First-principles data

PBEsol predicts that tetragonal La2RhCuC (space group P4/mmm) (remark: without LO-TO splitting) has a top zone-centre optical mode of 754 1/cm.
PET-OMat-S (machine-learned potential) predicts that wurtzite BP (remark: without LO-TO splitting) has a top zone-centre optical mode of 798 1/cm. Measurements on BP (zinc blende, F-43m) find a highest zone-centre phonon of 794 cm⁻¹ (300 K, Raman scattering).
PBEsol gives orthorhombic Nb8AsP7 (space group Cmm2) (ε_biax = -0.8% in the (010) plane) (remark: without LO-TO splitting) a top zone-centre optical mode of 415 1/cm.
PBEsol predicts that trigonal Cs3F2Cl (space group P-3m1) (remark: without LO-TO splitting) has a top zone-centre optical mode of 203 1/cm.
PBEsol gives orthorhombic Y2Cu2Ga (space group Cmmm) (remark: without LO-TO splitting) a top zone-centre optical mode of 212 1/cm.
r²SCAN predicts that chalcopyrite ZnSnAs2 (space group I-42d) (remark: without LO-TO splitting) has a top zone-centre optical mode of 236 1/cm.
rVV10 gives hexagonal TiS2 (space group P63mc) (ε_biax = +1.6% in the (0001) plane) (remark: without LO-TO splitting) a top zone-centre optical mode of 355 1/cm.
rVV10 gives triclinic Sb2SnSe5 (space group P1) (ε_biax = -2.4% in the (001) plane) (remark: without LO-TO splitting) a top zone-centre optical mode of 227 1/cm.
GFN1-xTB (tight binding) gives trigonal Sn3Ge8Si (space group P3m1) (remark: without LO-TO splitting) a top zone-centre optical mode of 320 1/cm.
PET-OMat-S (machine-learned potential) gives monoclinic Ag2CdSnS4 (space group Pm) (ε = +4.5% along [100], all other strain components zero) (remark: without LO-TO splitting) a top zone-centre optical mode of 314 1/cm.
PBEsol gives trigonal Al2NP (space group P3m1) (ε_biax = +1.6% in the (11-20) plane) (remark: without LO-TO splitting) a top zone-centre optical mode of 621 1/cm.
PBEsol gives trigonal RbLiTeI6 (space group P312) (remark: without LO-TO splitting) a top zone-centre optical mode of 242 1/cm.